Simulation summary

Q: What does DFT-PBEsol give for YLuSi2O7 in C2?
A: The cell volume per atom is 12.8 Å³/atom.

Task: estimate the CHGNet 0.3.0 (machine-learned potential) result for GaBAs2 in P3m1.
Answer: cell volume per atom 18.1 Å³/atom

Task: estimate the PW91 result for Cd4SSeTe2 in P2/m.
Answer: cell volume per atom 25.5 Å³/atom

Q: What does DFT-PBEsol give for NbV2Si6 in C222 (6 GPa)?
A: The cell volume per atom is 12.8 Å³/atom.

Q: What does LDA+U give for Pb2ZrTiO6 in Pmm2?
A: The cell volume per atom is 13.2 Å³/atom.

Q: What does DFT-PBE give for ScBa2Cu3O7 in Pmmm (8 GPa)?
A: The cell volume per atom is 12.3 Å³/atom.

Q: What does PET-OMat-S (machine-learned potential) give for PtPd2Ni5Si8 in Pm ((100) biaxial strain, ε = -3%)?
A: The cell volume per atom is 13.0 Å³/atom.

Task: estimate the GFN1-xTB (tight binding) result for In3Ga3Al2N8 in Cm ((100) biaxial strain, ε = -3%).
Answer: cell volume per atom 13.8 Å³/atom

Q: What does MACE-MPA-0 (machine-learned potential) give for BaPbO3 in Imma (started as C2/m)?
A: The cell volume per atom is 16.4 Å³/atom.
When it is measured, the volume is 15.44 Å³/atom (diffraction).

Task: estimate the SevenNet-l3i5 (machine-learned potential) result for TiNbVN3 in Imm2 (+1.5% strain applied along the [100] axis).
Answer: cell volume per atom 9.8 Å³/atom

Task: estimate the PET-OMat-S (machine-learned potential) result for CaRh2 in Fd-3m.
Answer: cell volume per atom 18.0 Å³/atom

Task: estimate the PET-OMAD-S (machine-learned potential) result for ordered Sn0.75Si0.25O2 in C2/m.
Answer: cell volume per atom 11.0 Å³/atom

Task: estimate the MACE-MPA-0 (machine-learned potential) result for Zr2NbAl9 in C2/m.
Answer: cell volume per atom 16.5 Å³/atom

Q: What does PET-MAD-S 1.6 (machine-learned potential) give for ordered InTe0.5S0.5 in Fmmm ((100) biaxial strain, ε = -1%)?
A: The cell volume per atom is 29.5 Å³/atom.

Q: What does rSCAN give for rutile-type SiO2 (4 GPa)?
A: The cell volume per atom is 7.7 Å³/atom.
Experimentally, SiO2 (P42/mnm) at ambient pressure has a volume of 7.75 Å³/atom (diffraction).

Q: What does PET-OMat-S (machine-learned potential) give for BiRuSc2O6 in R3 (5 GPa)?
A: The cell volume per atom is 12.4 Å³/atom.

Q: What does PET-OMat-S (machine-learned potential) give for FePtNi3 in I4mm (+2% biaxial strain in the (001) plane)?
A: The cell volume per atom is 12.2 Å³/atom.

Task: estimate the PBEsol+U result for Ta3VO10 in Pm (12 GPa).
Answer: cell volume per atom 11.9 Å³/atom

Task: estimate the MACE-MPA-0 (machine-learned potential) result for wurtzite InAs in P63mc.
Answer: cell volume per atom 29.7 Å³/atom
As measured, InAs (F-43m) has a volume of 27.79 Å³/atom (diffraction).

Q: What does DFT-r2SCAN give for ordered TiSi0.5Ge0.5 in Pmmm ((001) biaxial strain, ε = +1%)?
A: The cell volume per atom is 15.3 Å³/atom.

Q: What does DFT-PBEsol give for Ag3Cu2NiSn2 in Pm ((001) biaxial strain, ε = +3%)?
A: The cell volume per atom is 16.3 Å³/atom.

Q: What does SevenNet-l3i5 (machine-learned potential) give for InGaO3 in I4/mcm (6 GPa)?
A: The cell volume per atom is 10.7 Å³/atom.
Measurements on InGaO3 (P63/mmc) at ambient pressure find a volume of 11.42 Å³/atom (diffraction).

Q: What does SevenNet-0+D3(BJ) (machine-learned potential) give for In2Ga3AlAs6 in P3m1?
A: The cell volume per atom is 24.7 Å³/atom.

Q: What does DFT-PBE give for CaCuOS in Pmmm (at 4.5 GPa)?
A: The cell volume per atom is 15.8 Å³/atom.